Rb<sub>3</sub>KCu<sub>2</sub>P<sub>2</sub> (Pm) | DD-PBE0 | calculated minimum direct band gap 2.049 eV
GaAlBP<sub>3</sub> (Cm) | HSE06 hybrid DFT | calculated minimum direct band gap 1.913 eV | hole conductivity effective mass (directional harmonic mean) 0.294 m_0
Mg<sub>6</sub>Se<sub>5</sub>S (P-62m) | r2SCAN meta-GGA | calculated minimum direct band gap 3.218 eV
CIF3 (Cmc21) | r2SCAN+D3(BJ) | calculated minimum direct band gap 3.527 eV
InGaWO<sub>6</sub> (P-31c) | HSE06 hybrid DFT | calculated minimum direct band gap 4.217 eV
C<sub>10</sub>H<sub>10</sub>F<sub>6</sub>IN<sub>2</sub>P (C2/m), (100) in-plane biaxial strain of -0.5% | HSE06+D3(BJ) | calculated minimum direct band gap 4.697 eV
Cs<sub>4</sub>K<sub>2</sub>SbP (P-6m2) | N12 (remark: doubtful: the gap is so narrow that the bands may be crossed or inverted) | calculated minimum direct band gap 0.219 eV
Al<sub>7</sub>Sb<sub>5</sub>As<sub>2</sub> (R3m), biaxially strained by +2% in the (0001) plane, cell otherwise fixed | TASK | calculated minimum direct band gap 1.459 eV
kesterite Cu<sub>2</sub>ZnSiS<sub>4</sub> (I-4) | DD-RSH-CAM | calculated minimum direct band gap 3.479 eV [experimental value: Cu2ZnSiS4 (wurtz-stannite, Pmn21): smallest direct gap = 3.39 eV (single crystal, E perpendicular to c, extrapolated to 0 K, piezoreflectance)]
Y<sub>3</sub>GaSe<sub>4</sub>S<sub>2</sub> (P1), (001) in-plane biaxial strain of +2.4% | r2SCAN meta-GGA | calculated minimum direct band gap 2.052 eV
Li<sub>4</sub>CuBr<sub>5</sub> (R3m) | DFT-LDA | calculated minimum direct band gap 1.970 eV
defect chalcopyrite CdAl<sub>2</sub>Se<sub>4</sub> (I-4), (001) in-plane biaxial strain of -0.8% | HSE06@PBE | calculated minimum direct band gap 2.993 eV [experimental value: unstrained CdAl2Se4 (I-4): band gap = 2.95 eV (single crystal, 295 K, transmittance and reflectance)]